Computed values

[r²SCAN] BiSbTeSe2 (R3m, rhombohedral): formation energy per atom = -0.3 eV/atom
[r²SCAN] alpha-MnTe (P63/mmc): V/N = 24 Å^3/atom [experimental value: volume 25.70 Å³/atom (300 K, diffraction)]
[r²SCAN+rVV10, calibrated] CoSn3F3 (R3m, rhombohedral): ¹¹⁹Sn isomer shift = 2.60 mm/s
[HSE06] CdBe5Se6 (R3, rhombohedral): calculated minimum direct energy gap = 4.05 eV, calculated band gap including spin-orbit coupling = 3.78 eV, volumetric mass density = 4.66 g/cm3, decomposition energy (negative if stable) = 57 meV per atom
[r²SCAN] corundum-type Mg4Ta2O9: volumetric mass density = 6.22 g/cm3, decomposition energy (negative if stable) = -24 meV per atom, cohesive energy per atom = 6.31 eV/atom
[r²SCAN] Li4Bi3 (Immm, orthorhombic): lowest plasma energy Ep over electric-field directions = 4.31 eV, ωp,mid/ωp,max (principal values) = 0.57, flat-surface solar absorptance = 33 %, T_vis (daylight, 10 nm thick film) = 39 %, plasmonic figure of merit −ε′/ε″ at 633 nm = 0.47, reflectivity R(λ = 633 nm) = 53 %
[r²SCAN] HfGeBr3Cl3 (R3): incompressibility = 12 GPa
[r²SCAN] K5Sr2O2 (Cmcm, orthorhombic): formation energy per atom = -1.3 eV/atom
[r²SCAN+rVV10] SnBi3 (Im-3m, cubic): unscreened plasma frequency along a = 8.22 eV, plasma frequency along the b axis = 8.22 eV, plasma energy along the c direction = 8.22 eV, ħω_p (largest principal component) = 8.22 eV
[ensemble Monte Carlo (on r²SCAN's valleys corrected by HSE06)] InAl3P4 (I-42m, tetragonal): electron vd (100 kV/cm) = 1.25 10⁷ cm/s
[r²SCAN] GdFeNi2 (P6_3/mmc, hexagonal): shear elastic modulus = 62 GPa, Young modulus = 161 GPa
[r²SCAN+rVV10] Sb2As (P-3m1): formation energy per atom = 0.1 eV/atom
[r²SCAN] Ni4SiB (P-6), (10-12) surface, no spin: γ_surf = 2.3 J m⁻²
[r²SCAN, of the electrons alone, at long wavelengths] PbBrF (P4/nmm, tetragonal): birefringence = 0.219, optical index n = 2.192
[r²SCAN+rVV10] Li6WNiAs4 (I222, orthorhombic): volumetric mass density = 4.77 g/cm3, decomposition energy (negative if stable) = 44 meV per atom, cohesive energy per atom = 3.51 eV/atom
[r²SCAN] Pb2TiO4 (P4_2/mbc, tetragonal), (110) surface plane: valence band maximum below the vacuum level = 4.6 eV
[HSE06] ZnWN2 (P3m1): calculated Eg = 0.4 eV
[HSE06] Sn5P12S5 (Pm): calculated minimum direct energy gap = 1.07 eV
[r²SCAN] CrFeB4 (Pmmn, orthorhombic), (100) surface plane: γ_surf = 3.0 J m⁻²
[r²SCAN+rVV10] MgVS2 (P4/mmm, tetragonal): site magnetic moment (max.) = 2.44 μB, μ_0M_s = 0.00 T, energetic preference for ferromagnetism over the lowest-lying alternative ordering = -129 meV per magnetic atom
[HSE06] Ba3CaMg5Bi6 (Cm, monoclinic): calculated Eg = 1.1 eV
[r²SCAN, from the optical spectrum] YCCl (C2/m): free-carrier plasma energy = 3.86 eV
[self-consistent phonons (a learned potential corrected by r²SCAN+rVV10, on DFT's structure as the potential relaxed it when warm)] SrCd2As2 (P-3m1, trigonal), temperature: 300: static frequency of the softest supercell mode at room temperature from SCPH with an r2SCAN-corrected MLIP = 23 cm⁻¹, lowest cell-doubling ω_static (SCPH, 300 K, r2SCAN-corrected MLP) = 37 cm⁻¹, static frequency of the lowest Γ-point optical phonon at room temperature from SCPH with an r2SCAN-corrected potential = 61 cm⁻¹, anharmonicity measure σ at room temperature from SCPH with an r2SCAN+rVV10-corrected potential = 0.25, volume at room temperature from SCPH with an r2SCAN-corrected machine-learned potential = 25.76 Å^3/atom, F_vib(300 K, SCPH, r2SCAN-corrected MLIP) = -48.5 meV per atom
[Boltzmann equation in PET-MAD, on a structure that the potential relaxed and DFT didn't] CdInPS (P3m1, trigonal), temperature: 300: average κL at room temperature (MLIP, BTE) = 18.00 W m⁻¹ K⁻¹, largest principal value of the lattice thermal conductivity tensor at room temperature (machine learning interatomic potential, phonon BTE) = 18.12 W m⁻¹ K⁻¹, lowest directional lattice thermal conductivity at room temperature from the Boltzmann transport equation with a machine-learning interatomic potential = 17.74 W m⁻¹ K⁻¹, κL anisotropy (max/min) at room temperature from the phonon BTE with an ML potential = 1.02, mean lattice contribution to the thermal conductivity at room temperature with all elements monoisotopic (Boltzmann equation, machine-learnt potential) = 18.55 W m⁻¹ K⁻¹, phonon ⟨Γ/ω⟩ at room temperature (MLIP, BTE) = 0.69 %
[r²SCAN+rVV10] Al2Sb3 (P3m1, trigonal), spin-restricted: V/N = 30 Å^3/atom
[Meep, on r²SCAN] ScW2B6 (R-3m, rhombohedral): image contrast of the mask's dense lines = 98.3 %, two-pitch best-focus delta of the mask = 5.9 nm
[r²SCAN+rVV10] Ca9Sn3Si4O16I8 (P1, triclinic): V/N = 21 Å^3/atom
[r²SCAN+rVV10] GeMo2O6 (P4_2/mnm, tetragonal): volumetric mass density = 6.38 g/cm3, decomposition energy (negative if stable) = 32 meV per atom, cohesive energy per atom = 5.72 eV/atom, Fermi-level density of states = 0.11 per eV per atom
[an optimally tuned hybrid (PBE-based, with a spin-orbit correction)] Hg3V2O6 (C2/m): calculated direct–fundamental bandgap difference (optimally tuned hybrid functional) = 0.38 eV
[HSE06] InZrS3 (P-31m, trigonal): calculated Eg = 0.2 eV
[strained cells' stresses (r²SCAN)] ScNiAs (F-43m, cubic), temperature: 300, bands: hse06, carriers: holes, doping: 19: longitudinal modulus M passed to AMSET = 228 GPa
[r²SCAN] HfNbC2 (R-3m, rhombohedral): shear elastic modulus = 208 GPa, Young modulus = 501 GPa